InSbSeTe2 (space group R3m), sheet, 2 layers by PBE+D3(BJ) => calculated direct band gap 0.678 eV
SnSrP (space group P4/nmm, No. 129), Sb(Sn), 25% Sb doping by DFT (LDA) (remark: doubtful) => electronic DOS in a window of about ±0.4 eV centered on the Fermi energy 0.287 states/eV per atom
MoSnW2S8 (space group Pmm2, No. 25) by GFN1-xTB (tight binding) => electronic DOS in a window of about ±0.4 eV centered on the Fermi energy 0.194 states/eV per atom
GeSe (space group R3m) by rev-vdW-DF2 => average volume per atom 24 Å3/atom; vs measured: GeSe (Pnma): volume 22.57 Å³/atom (diffraction)